Calculations on CuAu-ordered Ga0.5Al0.5N (ε_biax = +2% in the (001) plane, all other strains zero) with vdW-DF yield an energy relative to the unstrained structure of 10.56 meV per atom and a direction-averaged in-plane stress σ_ip (positive for tension) of 6.957 GPa.
Calculations on rhombohedral In2Sc2YN5 (#160) with DFT (PBE) (remark: doubtful: it includes the strain energy of another functional's geometry) yield a ΔH_f of -0.97 eV atom⁻¹.
Calculations on rhombohedral ordered K0.5Li0.5NbO3 (#146) with SevenNet-0 (machine-learned potential) (remark: doubtful: the cell is unstable against strain in DFT) yield an elastic stiffness constant C11 of 93.65 GPa, an elastic stiffness constant C12 of 53.77 GPa, an elastic stiffness constant C13 of 25.19 GPa, an elastic stiffness constant C33 of 156.6 GPa and an elastic stiffness constant C44 of -97.30 GPa.
With DFT (PBE), we obtain for orthorhombic Fe2Mn (#69) a total magnetic moment per atom of 1.71 μB/atom.
With PW91, we obtain for tetragonal SnRuPb2O6 (#123) (remark: doubtful: it includes the strain energy of another functional's geometry) a ΔH_f of -1.11 eV atom⁻¹.
Calculations on wurtzite ZnO (+3% strain along the [0001] axis, no transverse cell relaxation) with GW (G0W0@PBE) yield a computed bandgap energy of 1.87 eV. In experiments on unstrained ZnO (hexagonal, P63mc), the band gap is 3.35 eV.
With LDA (VWN), we obtain for 2H-CuInO2 (P = 3 GPa) (remark: doubtful) a hole eff. mass (directional harmonic avg.) of 2.804 m₀.
With HSE06+D3(BJ), we obtain for monoclinic ordered Al0.25In0.75P0.25As0.75 (#6) (P = 3 GPa) a computed minimum direct band gap of 1.283 eV.
With PBE0@PBE, we obtain for paraelectric SnPS3 (biaxial ε_∥ = -0.75%, (001) plane) a computed minimum direct band gap of 3.239 eV.
With GLLB-SC, we obtain for trigonal ScGe2SbTe5 (#156) a m_e* of 0.58 m₀.
With DFT (PBE), we obtain for rhombohedral AuNiMn2Sb2 (#160) (biaxial ε_∥ = +0.5%, (0001) plane) a computed bandgap energy of 0.00 eV.
Calculations on cubic BN (P = 1.5 GPa) with GFN1-xTB (tight binding) yield a mean atomic volume of 5.9 Å³ per atom. As measured, BN (F-43m) at ambient pressure has a volume of 5.91 Å³/atom (diffraction).
With SevenNet-0 (machine-learned potential), we obtain for tetragonal Zn2PdTi (#123) (remark: doubtful: it relaxed to a cell whose proportions differ from the given one's by over 8%) a lowest zone-centre optic mode frequency (negative when imaginary) of 101.0 cm-1.
Calculations on a sheet of In3Al2GaSe6 (+0.75% uniaxial strain along a shortest lattice vector) with DFT (PBE) (remark: doubtful) yield an EA of 4.54 eV.
Calculations on orthorhombic Al3Ni3Zr2Hf (#38) (biaxial ε_∥ = +4.5%, (001) plane) with DFT (PBE) yield an electronic density of states near the Fermi level (within about 0.2 eV) of 0.585 states/eV per atom, an energy relative to the unstrained structure of 39.49 meV per atom and a direction-averaged in-plane stress σ_ip (positive for tension) of 8.471 GPa.
Calculations on InBeN (Cmce) with PET-MAD-S 1.6 (machine-learned potential) yield a mean atomic volume of 13.7 Å³ per atom.
With PET-MAD-S 1.6 (machine-learned potential), we obtain for rhombohedral AgLi4Br5 (#166) a mean atomic volume of 21.3 Å³ per atom.
Calculations on monoclinic Ti3NbO8 (#12) (ε_biax = +2.4% in the (001) plane, all other strains zero) with DFT (PBE) (remark: doubtful: the average over energy may be far from the value at the Fermi level itself, and can even change the other way) yield an electronic density of states near the Fermi level (within about 0.4 eV) of 0.362 states/eV per atom and a DOS spin polarization near E_F of 40.97 %.
With DFT (PBEsol), we obtain for monoclinic ordered LiGa0.5Al0.5O2 (#12) (remark: doubtful) a hole eff. mass (directional harmonic avg.) of 1.146 m₀.
With GW (G0W0@PBE), we obtain for rock-salt LiF a computed minimum direct band gap of 13.55 eV. Experiment gives it a band gap of 13.6 eV (direct, at zone centre).
With DFT (PBEsol), we obtain for MnFePdNi (P4mm) (+1.12% shear strain between [100] and [001]) an electronic density of states near the Fermi level (within about 0.2 eV) of 0.729 states/eV per atom, a mean Fermi speed of 3.452 10⁵ m/s, a DOS spin polarization near E_F of -50.06 %, a maximum spin magnetic moment on a single atom of 3.452 μ_B, an energy relative to the unstrained structure of 0.524 meV per atom and a τ of 1.207 GPa.
Calculations on trigonal VWS2Se2 (#156) (biaxial ε_∥ = +1%, (0001) plane) with PBE+rVV10L yield a computed bandgap energy of 0.00 eV.
With r2SCAN meta-GGA, we obtain for a sheet of AlCl3 (+2% biaxial strain in its plane) an energy relative to the unstrained structure of 3.510 meV per atom and an average in-plane stress σ_2D (+ tensile, − compressive) of 1.119 N/m.
Calculations on Au6CdZrSe6 (R3) with PET-MAD-S 1.6 (machine-learned potential) yield a ΔH_f of -0.33 eV atom⁻¹.